Computed values

monoclinic Ir2As3N in No. 4 was studied in HSE06, where its computed smallest direct gap equals 0.931 eV.
orthorhombic ordered Ga0.25Al0.75P0.5Sb0.5 in No. 38 (under uniaxial strain of -1% in the [001] direction) was studied in DD-RSH-CAM, where its computed smallest direct gap equals 1.137 eV.
hexagonal AgCuBa2Sb2 in No. 187 (+2% strain along the [11-20] axis, no transverse cell relaxation) was studied in HSE06, where its computed smallest direct gap equals 0.925 eV, its energy relative to the unstrained cell equals 3.789 meV/atom and its uniaxial stress, positive in tension equals 1.834 GPa.
Within HSE06, cubic C12O12Ru4S4 in No. 217 (under 3 GPa pressure) is found to have a computed smallest direct gap of 3.656 eV.
C14H18Au2Cl4N2 in C2/m was studied in PBEsol+D3(BJ), where its computed smallest direct gap equals 1.519 eV.
Within HSE06, rhombohedral ZrBiLaSrO6 in No. 146 is found to have a computed smallest direct gap of 4.819 eV and a median energy of the optical transitions of 9.128 eV.
Within HSE06+D3(BJ), Li2Bi2ZrO4Se2 in I4/mmm is found to have a computed smallest direct gap of 2.889 eV.
rhombohedral Sn2IrLiO6 in No. 146 (lattice parameters set to LiIrPb2O6 values) was studied in r²SCAN (remark: doubtful: the gap is so narrow that the bands may be crossed or inverted), where its computed smallest direct gap equals 0.193 eV.
Within GW (G0W0 from r2SCAN), monoclinic ordered Cd0.4Hg0.4Zn0.2Se0.6S0.4 in No. 8 is found to have a computed smallest direct gap of 0.863 eV.
NaLiRaSnS4 in I-4 was studied in GGA-PBEsol, where its computed smallest direct gap equals 2.526 eV.
orthorhombic HgYCsSe3 in No. 63 (under uniaxial strain of +0.75% in the [010] direction) was studied in M08-HX, where its computed smallest direct gap equals 4.575 eV. When unstrained HgYCsSe3 (orthorhombic, Cmcm) is measured, the band gap is 2.54 eV (single crystal, (001) face, measured on (001) crystal face).
monoclinic Cd2MgTe3 in No. 5 (under +4.5% shear between [100] and [010]) was studied in HISS+SOC, where its computed smallest direct gap equals 1.771 eV and its hole mass (harmonic mean over directions) equals 0.377 m_e.
Within HSE06, monoclinic PtPdOCl2 in No. 15 is found to have a computed smallest direct gap of 2.384 eV.
tetragonal La2SrS2F4 in No. 139 was studied in OFR2, where its computed smallest direct gap equals 1.928 eV.
triclinic C10H6S2 in No. 2 (under 4 GPa pressure) was studied in vdW-DF2, where its computed smallest direct gap equals 2.003 eV.
trigonal V2SnBaO8 in No. 164 was studied in r²SCAN, where its computed smallest direct gap equals 3.753 eV.
Within r²SCAN, monoclinic AuNa2Rb2Br2Cl in No. 10 is found to have a computed smallest direct gap of 2.881 eV.
orthorhombic GaSBr in No. 38 was studied in HSE06+D3, where its computed smallest direct gap equals 3.453 eV.
LaF3 in P63/mmc (+1% uniaxial strain along [0001]) was studied in vdW-DF3-opt2, where its computed smallest direct gap equals 6.233 eV. In the lab, unstrained LaF3 (P-3c1) shows a band gap of 10.0 eV (approximate value).
MgBi2O6 in C2/m was studied in MVS, where its computed smallest direct gap equals 0.618 eV. Experimentally, MgBi2O6 (trirutile, P42/mnm) has a band gap of 1.66 eV (powder, UV-Vis diffuse reflectance).
Within r2SCAN+rVV10, monoclinic ordered Sn2HgS1.5Te1.5 in No. 6 (under 2 GPa pressure) is found to have a computed smallest direct gap of 0.743 eV.
orthorhombic C6H18AlCl3N2 in No. 62 (under uniaxial strain of -1% in the [100] direction) was studied in B1WC, where its computed smallest direct gap equals 7.380 eV.
orthorhombic AuNaS2 in No. 63 was studied in PBE0, where its computed smallest direct gap equals 2.551 eV.
Cu2SO3 in P21/c was studied in HSE06, where its computed smallest direct gap equals 3.416 eV.